How well do first-principles methods describe delafossite CuInO2 (R-3m)?

### Lattice constant c
| source | value | notes |
|---|---|---|
| r²SCAN+D4 | 17.3 Å | calculated |
| PBE+D3 | 17.44 Å | calculated |
| MS2 | 17.28 Å | calculated |
| PBE0 | 17.33 Å | calculated |
| vdW-DF-cx | 17.39 Å | calculated |
| DFT-HSE06 | 17.34 Å | calculated |
| optB86b-vdW | 17.44 Å | calculated |
| AM05 | 17.29 Å | calculated |
| DFT (LDA) | 17.07 Å | calculated |
| rVV10 | 17.56 Å | calculated |
| DFT-r2SCAN | 17.38 Å | calculated |
| vdW-DF3-opt2 | 17.41 Å | calculated |
| DFT-PBE | 17.48 Å | calculated |
| DFT-PBEsol | 17.31 Å | calculated |
| lab | 17.388 Å | delafossite |
| lab | 17.39 Å | 3-layer polytype, powder |

### Highest zone-center phonon (calculated without LO-TO splitting)
| source | value | notes |
|---|---|---|
| PBE0 | 677.9 cm⁻¹ | calculated |
| r²SCAN, harmonic | 671 cm⁻¹ | calculated |
| DFT-HSE06 | 675 cm⁻¹ | calculated |
| PET-OMAD-S (machine-learned potential) | 651 cm⁻¹ | calculated |
| SevenNet-l3i5+D3(BJ) (machine-learned potential) | 636.2 cm⁻¹ | calculated |
| DFT-PBEsol | 655.5 cm⁻¹ | calculated |
| PET-MAD, harmonic, on a structure that the potential relaxed and DFT didn't | 659 cm⁻¹ | calculated |
| SCAN | 676 cm⁻¹ | calculated |
| r²SCANh | 685 cm⁻¹ | calculated |
| PET-OMat-S (machine-learned potential) | 626.8 cm⁻¹ | calculated |
| DFT-PBE | 625.8 cm⁻¹ | calculated |
| DFT-r2SCAN | 669.5 cm⁻¹ | calculated |
| rVV10 | 627 cm⁻¹ | calculated |
| MS2 | 664 cm⁻¹ | calculated |
| lab | 678 cm⁻¹ | 3-layer polytype, powder, Raman |

### Volume
| source | value | notes |
|---|---|---|
| PBE+D3 | 13.9 Å³/atom | calculated |
| r²SCAN+U+rVV10 | 13.56 Å³/atom | calculated |
| HSE06+D3 | 13.36 Å³/atom | calculated |
| SCAN | 13.59 Å³/atom | calculated |
| r²SCANh | 13.56 Å³/atom | calculated |
| PBE0 | 13.7 Å³/atom | calculated |
| DFT-PBE | 14.27 Å³/atom | calculated |
| DFT-HSE06 | 13.71 Å³/atom | calculated |
| rev-vdW-DF2 | 13.95 Å³/atom | calculated |
| r²SCAN0 | 13.43 Å³/atom | calculated |
| r²SCAN+D4 | 13.56 Å³/atom | calculated |
| DFT-r2SCAN | 13.67 Å³/atom | calculated |
| DFT (LDA) | 13.28 Å³/atom | calculated |
| r²SCAN+rVV10 | 13.53 Å³/atom | calculated |
| lab | 13.60 Å³/atom | diffraction |

### Lattice constant a
| source | value | notes |
|---|---|---|
| DFT-PBEsol | 3.309 Å | calculated |
| vdW-DF-cx | 3.308 Å | calculated |
| DFT-PBE | 3.36 Å | calculated |
| DFT-r2SCAN | 3.311 Å | calculated |
| DFT (LDA) | 3.272 Å | calculated |
| B3LYP | 3.352 Å | calculated |
| optB88-vdW | 3.337 Å | calculated |
| HSEsol | 3.279 Å | calculated |
| r²SCAN+D4 | 3.295 Å | calculated |
| BLYP | 3.409 Å | calculated |
| BEEF-vdW | 3.371 Å | calculated |
| DFT-HSE06 | 3.31 Å | calculated |
| r²SCANh | 3.297 Å | calculated |
| PBE0 | 3.309 Å | calculated |
| lab | 3.29 Å | 3-layer polytype, powder |
| lab | 3.292 Å | delafossite |